First-principles data

| compound | space group | system | method | remark | result | experimental value |
|---|---|---|---|---|---|---|
| indium monotelluride | - | isolated sheet | PET-OMat-S (machine-learned potential) | - | lowest zone-centre optic mode frequency (negative when imaginary) 30.44 cm-1 | - |
| cubic perovskite rubidium manganese trifluoride | - | +1% [110] uniaxial strain | DFT (LDA) | - | max. atomic spin moment m$_s$ 4.004 μB; elastic strain energy 0.326 meV/atom; uniaxial tensile stress (negative in compression) 0.852 GPa | - |
| hexagonal Sb$_2$Te | P$\bar{3}$m1 | -0.5% (0001) biaxial strain | PBE+D3(BJ) | - | (0001) out-of-plane strain 0.550 % | - |
| rhombohedral Bi$_2$P$_2$Te$_3$ | R$\bar{3}$m | - | DFT-PBE | doubtful | density of states within about 0.2 eV of the Fermi energy 0.161 states/eV per atom | - |
| Ba3PbHf2O9 | P4/mmm | - | PBE+rVV10L | - | calculated E$_g$ 0.7 eV | - |
| Cu3Au-type Pd$_3$Sn | - | +0.5% [111] uniaxial strain | DFT-PBEsol | - | elastic strain energy 0.233 meV/atom; uniaxial tensile stress (negative in compression) 1.078 GPa | - |
| monoclinic Ga$_5$AlP$_6$ | Cm | +2% (001) biaxial strain | PBE0@PBE | - | calculated minimum direct energy gap 2.738 eV | - |
| YGa2N3 | P3m1 | - | PET-MAD-S 1.6+D3(BJ) (machine-learned potential) | - | volume 13 Å3/atom | - |
| monoclinic NbWAsP$_3$ | Cm | - | DFT-PBEsol | - | bulk modulus B 172 GPa | - |
| 3R-molybdenum diselenide | - | - | GW (G0W0@PBE) | - | calculated minimum direct energy gap 2.002 eV | MoSe2 (P63/mmc): smallest direct gap 1.55 eV (single crystal, 300 K, A exciton transition energy, exciton binding not added, piezoreflectance) |
| vanadium ditelluride | - | isolated sheet | PW91 | - | total magnetic moment per atom 0.2 μ_B/atom | - |
| Mn3Co3GaPb | P4mm | on the lattice of Mn3Co3GaGe | DFT-PBEsol | - | average distance from each atom to its closest neighbor 2.407 Å; avg. NN distance at the Pb site (12 neighbors) 2.612 Å | - |
| L12 ScGa3 | Pm-3m | - | PET-OMat-S (machine-learned potential) | - | volume 18 Å3/atom | volume 17.17 Å³/atom (diffraction) |
| δ′-niobium mononitride | - | starting from the NiAs-type structure | DFT-PBEsol | - | density of states within about 0.2 eV of the Fermi energy 0.304 states/eV per atom; Fermi velocity averaged over the Fermi surface 4.644 10⁵ m/s | - |
| rutile stannic oxide | P4$_2$/mnm | - | DFT-r2SCAN | without LO-TO splitting | highest optical phonon frequency at Γ 764 cm-1 | highest zone-centre phonon 782 cm⁻¹ (rutile, single crystal, B2g, Raman active) |
| hexagonal CoCu | P$\bar{6}$m2 | - | PET-OMat-S (machine-learned potential) | - | volume 11 Å3/atom | - |
| monoclinic Li$_3$Sn$_2$Bi$_2$ | C2/m | - | DFT-r2SCAN | - | density of states within about 0.2 eV of the Fermi energy 0.358 states/eV per atom | - |
| Al3PAsSb | Cm | +4.5% biaxial strain in the (001) plane, other dimensions held | DFT-PBEsol | without LO-TO splitting | highest optical phonon frequency at Γ 369 cm-1 | - |
| orthorhombic TiGeO$_4$ | Cmmm | at 5 gigapascals | rigid-ion Morse (force field) | - | VRH shear modulus G 155.0 GPa; isotropic Young's modulus in the Voigt–Reuss–Hill (VRH) scheme 391.8 GPa | - |
| hexagonal manganese diboride | P6/mmm | +6.75% [11$\bar{2}$0]/[0001] shear strain | SCAN | not the ground state | total magnetic moment per atom 0.7 μ_B/atom | unstrained MnB2 (AlB2 type, P6/mmm): saturation moment per atom 0.0833 μB (bulk magnetic measurements) |
| CrN | I4/mmm | +2.25% shear strain between [110] and [001] | DFT (LDA) | doubtful | density of states within about 0.4 eV of the Fermi energy 0.783 states/eV per atom | - |
| hexagonal BaY$_2$Zr | P$\bar{6}$m2 | - | DFT-PBE | doubtful | Fermi velocity averaged over the Fermi surface 2.398 10⁵ m/s | - |
| monoclinic Mg$_2$TiSiO$_6$ | Cm | - | HSE03 | - | calculated E$_g$ 4.9 eV | - |
| orthorhombic MnCoNi$_6$ | Pmm2 | - | PET-OMat-S (machine-learned potential) | - | formation energy per atom 0.0 eV/atom | - |